Computed values

LiBaPrTeO6 in F-43m by LDA+U (remark: doubtful) → DOS near EF (about ±0.2 eV) 0.769 states/eV per atom, spin polarization ratio near the Fermi energy 100 %, largest on-site spin moment 1.980 μB
IrCoAl2 intermetallic in P4/mmm, ε_[110] = -2%, uniaxial by PBE → DOS near EF (about ±0.2 eV) 0.273 states/eV per atom, average band velocity magnitude at EF 4.601 10⁵ m/s, spin polarization ratio near the Fermi energy 36.48 %, largest on-site spin moment 0.364 μB
hcp Al, hcp (A3) input geometry by LDA → DOS near EF (about ±0.2 eV) 0.410 states/eV per atom, average band velocity magnitude at EF 15.21 10⁵ m/s
Sr2GaMnO5F in Pmmm by r2SCAN (remark: not the ground state; doubtful) → DOS near EF (about ±0.2 eV) 0.050 states/eV per atom, spin polarization ratio near the Fermi energy -18.37 %
copper oxide CuO in P42/mmc, sheared by +1.5% between the [110] and [001] axes by PBE → DOS near EF (about ±0.2 eV) 0.563 states/eV per atom, average band velocity magnitude at EF 2.916 10⁵ m/s, strain energy 0.101 meV atom⁻¹, σ_shear 0.204 GPa
calcium cobalt germanide CaCo2Ge2 in I4/mmm by MS2 → DOS near EF (about ±0.2 eV) 0.327 states/eV per atom
ZrSi3C2Ge2 in Amm2 by r2SCAN → DOS near EF (about ±0.2 eV) 0.209 states/eV per atom
Ru5Pt in P-6m2, +1.5% biaxial strain in the (0001) plane, other dimensions held by r2SCAN → DOS near EF (about ±0.2 eV) 0.936 states/eV per atom, strain energy 14.05 meV atom⁻¹, half-trace of the in-plane stress tensor (compression negative) 10.52 GPa
tantalum tungsten nitride Ta3W3N4 in P4mm, ε_[110] = +1%, uniaxial by r2SCAN → DOS near EF (about ±0.2 eV) 0.282 states/eV per atom, strain energy 2.123 meV atom⁻¹, uniaxial tensile stress (negative in compression) 5.973 GPa
Hf2CoNiSi2 in R3m, +1% uniaxial strain along [0001], other dimensions held by revTPSS → DOS near EF (about ±0.2 eV) 1.039 states/eV per atom, spin polarization ratio near the Fermi energy -36.47 %, largest on-site spin moment 0.474 μB
zirconium niobium carbide Zr3NbC4 in R-3m by vdW-DF-cx → DOS near EF (about ±0.2 eV) 0.273 states/eV per atom
hafnium niobium oxide Hf2NbO6 in P-3m1, (0001)-plane biaxial strain: +3% by PBE (remark: doubtful: the average over energy may be far from the value at the Fermi level itself, and can even change the other way) → DOS near EF (about ±0.2 eV) 0.726 states/eV per atom
Nb2S3Se in P3m1, (0001)-plane biaxial strain: -1% by GFN1-xTB (tight binding) → DOS near EF (about ±0.2 eV) 1.454 states/eV per atom, strain energy 0.953 meV atom⁻¹, half-trace of the in-plane stress tensor (compression negative) -1.189 GPa
Ti2Ag intermetallic in I4/mmm, ε_[110] = +3%, uniaxial by PBEsol → DOS near EF (about ±0.2 eV) 0.622 states/eV per atom, average band velocity magnitude at EF 3.576 10⁵ m/s, strain energy 3.012 meV atom⁻¹, uniaxial tensile stress (negative in compression) 2.159 GPa
barium manganese germanide BaMnGe in P4/nmm, (001)-plane biaxial strain: -2.4% by LDA → DOS near EF (about ±0.2 eV) 0.708 states/eV per atom, largest on-site spin moment 3.010 μB [expt.: unstrained BaMnGe (P4/nmm): ordered moment 3.7 μB (for Mn, by neutron diffraction)]
molybdenum cobalt nickel silicide MoCoNiSi3 in R3m, (0001)-plane biaxial strain: +1.6% by PBEsol → DOS near EF (about ±0.2 eV) 0.760 states/eV per atom, strain energy 6.564 meV atom⁻¹, half-trace of the in-plane stress tensor (compression negative) 4.566 GPa
AsTe in Fm-3m, +1.6% uniaxial strain along [111] by PBE+D3 (remark: doubtful) → DOS near EF (about ±0.2 eV) 0.561 states/eV per atom, average band velocity magnitude at EF 14.46 10⁵ m/s
TaNbRu2Co2 intermetallic in Imm2, ε_[010] = -0.5%, uniaxial by r2SCAN → DOS near EF (about ±0.2 eV) 1.303 states/eV per atom, strain energy 0.320 meV atom⁻¹, uniaxial tensile stress (negative in compression) -1.372 GPa
FeCo3 intermetallic in P4/mmm, (001)-plane biaxial strain: +2% by PBEsol → DOS near EF (about ±0.2 eV) 1.096 states/eV per atom, average band velocity magnitude at EF 3.195 10⁵ m/s, spin polarization ratio near the Fermi energy -61.11 %, largest on-site spin moment 2.488 μB, strain energy 5.974 meV atom⁻¹, half-trace of the in-plane stress tensor (compression negative) 4.144 GPa
nickel silicide NiSi2 in Fm-3m by r2SCAN → DOS near EF (about ±0.2 eV) 0.279 states/eV per atom, average band velocity magnitude at EF 7.386 10⁵ m/s
TiMo6Al intermetallic in Pm-3, ε_[111] = +3%, uniaxial by RPBE → DOS near EF (about ±0.2 eV) 0.744 states/eV per atom, strain energy 8.067 meV atom⁻¹, uniaxial tensile stress (negative in compression) 5.396 GPa
tungsten nitride WN in P63mc by LDA → DOS near EF (about ±0.2 eV) 0.645 states/eV per atom, Hill-averaged shear modulus GH 78.83 GPa, E_VRH 219.3 GPa, energy relative to the WC-type phase 84.05 meV atom⁻¹ [expt.: WN (phase not stated): Young's modulus 390 GPa (single crystal)]
cadmium cobalt oxide CdCoO2 in P4/mmm by PBE (remark: not the ground state) → DOS near EF (about ±0.2 eV) 1.001 states/eV per atom, average band velocity magnitude at EF 1.096 10⁵ m/s, spin polarization ratio near the Fermi energy -96.93 %, largest on-site spin moment 2.599 μB
Co3Si in P63/mmc, spins ferromagnetic by PBEsol → DOS near EF (about ±0.2 eV) 1.421 states/eV per atom, spin polarization ratio near the Fermi energy -60.16 %, largest on-site spin moment 1.017 μB